Simulation summary

Crystal, Symmetry, System, Theory, Remark, top zone-centre optical mode [cm-1], lab value
Zn2SiO4, I-42d, at 3 GPa, r2SCAN+D3(BJ)-ATM, without LO-TO splitting, 949, -
ordered Ba0.5Ca0.5Se, P63/mmc, -, HSE06, without LO-TO splitting, 243, -
Sr2PdPtAs2, Pc, -, r2SCAN, without LO-TO splitting, 215, -
NiSi, Pmmn, applied [001]–[010] shear of +2.25%, PET-OMat-S (machine-learned potential), without LO-TO splitting, 411, "NiSi (Pnma): highest zone-centre phonon 398 cm⁻¹ (film, Raman scattering at room temperature)"
SrCr2Sb2, P-3m1, -, HSE06, without LO-TO splitting, 198, -
ordered Cd0.25Zn0.75Se0.5Te0.5, R3m, -, PBEsol, without LO-TO splitting, 222, -
HgPb2Sn2Te5, Imm2, -, r2SCAN, without LO-TO splitting, 116, -
CsMgAgS2, Cmme, under biaxial strain of -3% in the (010) plane, PET-OMAD-S+D3(BJ) (machine-learned potential), without LO-TO splitting, 422, -
argyrodite Li6PO5Cl, -, -, r2SCAN+D4, without LO-TO splitting, 1044, -
Mg6Bi2N, Fm-3m, -, WC, without LO-TO splitting, 395, -
BiSeCl, P63mc, on the lattice of BiSeBr, vdW-DF-cx, without LO-TO splitting, 209, -
AlTlP2, I-42d, -, r2SCAN, without LO-TO splitting, 444, -
Mg2CoSn, P63/mmc, "+2% uniaxial strain along [11-20], other dimensions held", r2SCAN, without LO-TO splitting, 283, -
ordered K2Se0.5Te0.5, P4/mmm, -, PBEsol, without LO-TO splitting, 145, -
Cr3C, Immm, -, HSE06, without LO-TO splitting, 738, -
BaYAgTe3, Cmcm, -, PET-OMAD-S (machine-learned potential), without LO-TO splitting, 161, -
MgCu2HfTe4, I-42m, -3% biaxial strain in the (001) plane, PBEsol, without LO-TO splitting, 260, -
chalcopyrite MgSiAs2, -, under biaxial strain of +1.5% in the (001) plane, SevenNet-l3i5+D3(BJ) (machine-learned potential), without LO-TO splitting, 375, -
ScTaO4, P21/c, -, PET-MAD-S 1.6+D3(BJ) (machine-learned potential), without LO-TO splitting, 839, -
ordered Ge0.5Si0.5C, P-6m2, at 3 GPa, rev-vdW-DF2, without LO-TO splitting, 931, -
ordered Mg0.25Cd0.75Se0.5Te0.5, Cmm2, -, r2SCAN, without LO-TO splitting, 268, -
TaWSi2C4, P3m1, -, PET-OMAD-S (machine-learned potential), without LO-TO splitting, 782, -
HfTiRuZn, I4/mmm, -, HSE06, without LO-TO splitting, 257, -
Ba2IrO3, Immm, -, PBEsol, without LO-TO splitting, 730, -